Crystal & Symmetry & System & experiment & Functional & Remark & Result \\
\hline
HfTa$_{4}$C$_{5}$ & No. 12 & - & - & DFT-PBEsol & - & enthalpy of formation -0.76 eV per atom \\
hexagonal NiSe & - & -1% isotropic strain within the (0001) plane & unstrained NiSe (P63/mmc): volume = 15.51 Å³/atom (diffraction) & PET-OMat-S (machine-learned potential) & - & V/N 15.3 Å^3/atom \\
AlB6N7 & Fmm2 & at 2 GPa & - & PBE+D3(BJ) & - & electron effective mass 0.51 m_0 \\
rock-salt PbSe & - & - & formation enthalpy = -102.9 kJ/mol (298 K) & DFT (LDA) & - & enthalpy of formation -0.53 eV per atom \\
Cd$_{3}$Zn$_{3}$S$_{5}$Se & No. 25 & at 4 gigapascals & - & PET-MAD-S 1.6 (machine-learned potential) & - & V/N 17.9 Å^3/atom \\
TaV$_{2}$WO$_{8}$ & No. 35 & - & - & DFT-PBEsol & not the ground state & net magnetic moment μ 0.23 μB per atom \\
WNb2ReS8 & Pmm2 & -1% biaxial strain in the (001) plane & - & optB88-vdW & - & density of states N(E) averaged over approximately E$_{F}$ ± 0.4 eV 0.272 states/eV per atom \\
hexagonal delafossite CuScO$_{2}$ & - & - & volume = 12.78 Å³/atom (200 K, diffraction) & DFT-PBE & - & V/N 13.0 Å^3/atom \\
MoO$_{3}$ & No. 33 & +0.75% [001]/[010] shear strain & - & RPBE & - & electron effective mass 0.44 m_0 \\
Ga$_{3}$PAs$_{2}$ & No. 119 & - & - & DFT-PBEsol & without LO-TO splitting & maximum zone-center phonon frequency (no LO-TO splitting) 347 cm⁻¹ \\
Li7Mn4RhO12 & C2 & - & - & rSCAN & doubtful: it includes the strain energy of another functional's geometry & enthalpy of formation -2.13 eV per atom \\
Ti4S4Te3Se & - & sheet, +1.2% biaxial strain in its plane & - & DFT (LDA) & - & mean nearest-neighbour distance 2.478 Å; thickness between the outermost atoms 3.154 Å; shortest center-to-vertex distance in the Se coordination polyhedron 2.540 Å; distance from selenium to the furthest atom in its first coordination sphere 2.540 Å \\
HfReS$_{2}$Se$_{2}$ & No. 187 & - & - & MS2 & - & computed energy gap 0.00 eV \\
Ge$_{2}$SSe & No. 31 & +1.6% equibiaxial strain in (010), other strain components zero & - & DFT (LDA) & doubtful & electron effective mass 0.27 m_0 \\
AlB2Sb3 & P-6m2 & - & - & PBEsol+D3(BJ) & - & density of states N(E) averaged over approximately E$_{F}$ ± 0.4 eV 0.329 states/eV per atom \\
Ge3SiO8 & Immm & -2.4% uniaxial strain along [100] & - & PET-OMat-S+D3(BJ) (machine-learned potential) & - & V/N 9.1 Å^3/atom \\
MnFe$_{7}$B$_{4}$ & No. 35 & +2.4% equibiaxial strain in (001), other strain components zero & - & DFT-PBEsol & - & density of states N(E) averaged over approximately E$_{F}$ ± 0.4 eV 0.890 states/eV per atom; degree of spin polarisation around E$_{F}$ -6.84 %; largest local magnetic moment (spin contribution) 1.881 μB; energy difference ΔE with respect to the unstrained lattice 16.66 meV atom⁻¹; half-trace of the in-plane stress tensor (compression negative) 12.55 GPa \\
Ga2AlBP4 & Cm & - & - & DFT-PBEsol & - & V/N 17.8 Å^3/atom \\
HfTaAlC & No. 164 & P$\bar{3}$m1 atomic arrangement with 17% mixed pairs & - & DFT-PBE & - & density of states N(E) averaged over approximately E$_{F}$ ± 0.4 eV 0.317 states/eV per atom \\
AlInPAs & No. 160 & +0.8% isotropic strain within the (11$\bar{2}$0) plane & - & DFT-PBE & - & strain perpendicular to the (11$\bar{2}$0) plane -0.481 % \\
Ti$_{3}$MoSi$_{3}$Ge & No. 6 & - & - & PET-MAD-S 1.6 (machine-learned potential) & - & compression modulus 137 GPa \\
InN & No. 216 & - & band gap = 0.61 eV (zincblende, direct) & DFT-HSE06 & - & computed energy gap 0.36 eV \\
NbMo & No. 65 & +3% equibiaxial strain in (100), other strain components zero & - & PET-OMat-S (machine-learned potential) & - & energy difference ΔE with respect to the unstrained lattice 42.70 meV atom⁻¹; half-trace of the in-plane stress tensor (compression negative) 12.62 GPa \\
Ba$_{2}$Ti$_{2}$Co$_{2}$As$_{4}$O & No. 139 & - & - & DFT-PBE & - & density of states N(E) averaged over approximately E$_{F}$ ± 0.4 eV 0.653 states/eV per atom; degree of spin polarisation around E$_{F}$ 6.60 %; largest local magnetic moment (spin contribution) 0.543 μB \\